{"formula": "Sc₁₀CoRu", "sg": "P-1, No. 2", "xc": "r²SCAN", "remark": "doubtful: the average over energy may be far from the value at the Fermi level itself, and can even change the other way", "average DOS within approximately ±0.4 eV of the Fermi level [states/eV per atom]": 0.985}
{"formula": "NaTi2O4", "sg": "Imm2", "xc": "PBEsol+SOC", "remark": "doubtful: it includes the strain energy of another functional's geometry", "ΔE relative to Pnma [meV/atom]": 84.19}
{"formula": "Cu₄NiSi₂S₇", "sg": "C2, No. 5", "xc": "HSE06", "magnetization M [μB/atom]": 0.1}
{"formula": "TiSHI", "sg": "R3m, No. 160", "xc": "DSH", "computed E_g^dir [eV]": 2.275, "median optical transition energy E_med [eV]": 4.623}
{"formula": "Ag₂Cu₄Pt", "sg": "Imm2, No. 44", "xc": "EAM (force field)", "G_VRH [GPa]": 20.12, "polycrystalline Young's modulus (Hill) [GPa]": 57.00, "Poisson's ratio (Hill)": 0.416, "polycrystalline longitudinal elastic wave velocity v_l [km/s]": 3.514, "polycrystalline transverse sound velocity [km/s]": 1.330, "Debye temperature from elastic constants [K]": 187.0}
{"formula": "SbNbO₄", "sg": "C2/c, No. 15", "xc": "r²SCAN", "ρ_calc [g cm⁻³]": 5.900, "mean nearest-neighbour distance [Å]": 1.987, "unit cell dimension a [Å]": 7.001, "b [Å]": 11.19, "unit-cell parameter c [Å]": 4.973, "Sb-site bond length averaged over the 8 nearest neighbours [Å]": 2.481, "experiment": "SbNbO4 (stibiocolumbite, Pna21): density 5.68 g/cm³"}
{"formula": "Ta₂HfS₂Se₄", "sg": "P3m1, No. 156", "xc": "r²SCAN+D3(BJ)", "ρ_calc [g cm⁻³]": 7.474, "mean nearest-neighbour distance [Å]": 2.579, "unit cell dimension a [Å]": 3.470, "unit-cell parameter c [Å]": 19.61, "Hf-site bond length averaged over the 6 nearest neighbours [Å]": 2.540}
{"formula": "Hf4ZrRh", "sg": "P4/mmm", "xc": "PET-OMAD-S (machine-learned potential)", "E_f [eV per atom]": -0.3}
{"formula": "Nb₄W₂CoNi", "sg": "R-3m, No. 166", "case": "+1% isotropic strain within the (0001) plane", "xc": "LDA", "average DOS within approximately ±0.2 eV of the Fermi level [states/eV per atom]": 0.915, "spin polarisation near the Fermi level [%]": 13.58, "largest local magnetic moment (spin contribution) [μ_B]": 0.695, "E_strain [meV/atom]": 3.379, "average in-plane stress (σ_xx + σ_yy)/2 (tensile > 0) [GPa]": 3.566}
{"formula": "CrCu₅", "sg": "Cmmm, No. 65", "xc": "PBEsol", "magnetization M [μB/atom]": 0.6}
{"formula": "Cu₂ZnSiSSe₃", "sg": "Cc, No. 9", "xc": "PET-OMAD-S (machine-learned potential)", "E_f [eV per atom]": -0.4}
{"formula": "TaAg₈", "sg": "I4/mmm, No. 139", "case": "8 GPa", "xc": "PBEsol", "average DOS within approximately ±0.2 eV of the Fermi level [states/eV per atom]": 0.381}
{"formula": "C₁₂H₆Se₆", "sg": "C2/c, No. 15", "case": "6 GPa", "xc": "HSE06+D3(BJ)", "remark": "doubtful: the cell isn't fully relaxed", "computed bandgap [eV]": 1.2}
{"formula": "Mg₃CdBeSeTe₄", "sg": "Cm, No. 8", "xc": "PBEsol", "remark": "without LO-TO splitting", "maximum zone-center phonon frequency (no LO-TO splitting) [cm⁻¹]": 446}
{"formula": "TlBiCl₆", "sg": "R-3m, No. 166", "xc": "r²SCAN", "computed bandgap [eV]": 0.7}
{"formula": "Fe2Si", "sg": "P-62m", "case": "at 1.5 GPa", "xc": "WC", "average DOS within approximately ±0.2 eV of the Fermi level [states/eV per atom]": 0.771, "spin polarisation near the Fermi level [%]": -39.02, "largest local magnetic moment (spin contribution) [μ_B]": 2.076}
{"formula": "Nb₄Li₃", "sg": "P6/mmm, No. 191", "xc": "PET-OMat-S (machine-learned potential)", "remark": "without LO-TO splitting", "maximum zone-center phonon frequency (no LO-TO splitting) [cm⁻¹]": 570}
{"formula": "C14H14N4O6", "sg": "P-1", "case": "+1.2% uniaxial strain along [010]", "xc": "r²SCAN+D3(BJ)", "E_strain [meV/atom]": 0.060, "uniaxial normal stress (compression negative) [GPa]": 0.213}
{"formula": "Sr2Ni2SnSi3", "sg": "Cm", "case": "+0.75% uniaxial strain along [100]", "xc": "MACE-MPA-0 (machine-learned potential)", "E_strain [meV/atom]": 0.357, "uniaxial normal stress (compression negative) [GPa]": 0.756}
{"formula": "LuScH₄F₂", "sg": "I4/mmm, No. 139", "xc": "PBEsol", "conduction-band effective mass [m_0]": 0.86}
{"formula": "NaSrPbNbO₆", "sg": "F-43m, No. 216", "xc": "PBEsol", "lowest zone-center optical phonon frequency (negative if imaginary) [cm⁻¹]": -163.9, "orientationally averaged electronic relative permittivity ε_r,∞": 5.280, "n_avg (long-wavelength limit, mean over directions)": 2.298, "birefringence (n_e − n_o)": 0.000}
{"formula": "BaSrTl2I6", "sg": "R3", "case": "+4.5% uniaxial strain along [0001], other dimensions held", "xc": "PBE0", "threshold energy for strong absorption (10 per micrometer) [eV]": 5.206, "reflectance at 589 nm [%]": 9.539, "real refractive index (589 nm)": 1.894, "extinction coefficient at 589 nm": 0.000, "real refractive index (193 nm)": 2.204, "extinction coefficient at 193 nm": 1.414}
{"formula": "rocksalt tin monosulfide", "sg": "Fm-3m, No. 225", "case": "1.5 GPa", "xc": "PBEsol", "unit cell dimension a [Å]": 5.701, "ρ_calc [g cm⁻³]": 5.406, "mean nearest-neighbour distance [Å]": 2.850, "smallest separation between any tin atom and another atom [Å]": 2.850, "experiment": "SnS (Fm-3m) at ambient pressure: a = 5.8 Å (diffraction); SnS (Pnma) at ambient pressure: density 5.08 g/cm³ (288 to 298 K)"}
{"formula": "Co2Ni9As", "sg": "P4/mmm", "case": "-1.6% biaxial strain in the (001) plane", "xc": "PBEsol", "average volume per atom [Å³ per atom]": 10}
{"formula": "BaTiSe3", "sg": "P63/mmc", "case": "+2% uniaxial strain along [0001], other dimensions held", "xc": "r²SCAN", "E_strain [meV/atom]": 2.780, "uniaxial normal stress (compression negative) [GPa]": 1.869}
{"formula": "Ir2CoPdSi2", "sg": "P3m1", "case": "-2% biaxial strain in the (0001) plane", "xc": "HSEsol", "remark": "doubtful", "E_strain [meV/atom]": 14.49, "average in-plane stress (σ_xx + σ_yy)/2 (tensile > 0) [GPa]": -8.643}
{"formula": "SrCd2As2", "sg": "P-3m1", "xc": "LDA", "G_VRH [GPa]": 31.93, "polycrystalline Young's modulus (Hill) [GPa]": 81.39, "single-crystal elastic constant C11 [GPa]": 114.7, "single-crystal elastic constant C12 [GPa]": 40.76, "single-crystal elastic constant C13 [GPa]": 34.96}
{"formula": "Ba₂YZrO₆", "sg": "C2/m, No. 12", "xc": "r²SCAN", "average DOS within approximately ±0.2 eV of the Fermi level [states/eV per atom]": 1.022}
{"formula": "Ti₂W₂Cu₃", "sg": "P3m1, No. 156", "xc": "PET-MAD-S 1.6 (machine-learned potential)", "average volume per atom [Å³ per atom]": 14}
{"formula": "phosphoric acid", "sg": "Cm, No. 8", "case": "2 GPa", "xc": "LDA", "remark": "doubtful: it relaxed to a cell whose proportions differ from the given one's by over 8%", "conduction-band effective mass [m_0]": 0.48}
{"formula": "YB6", "sg": "Pm-3m", "case": "+2% uniaxial strain along [111]", "xc": "PBEsol+SOC", "average DOS within approximately ±0.2 eV of the Fermi level [states/eV per atom]": 0.122}
{"formula": "CdIn₂SiO₆", "sg": "R3, No. 146", "case": "R3 ordering, 65% unlike pairs", "xc": "r²SCAN", "computed bandgap [eV]": 2.0}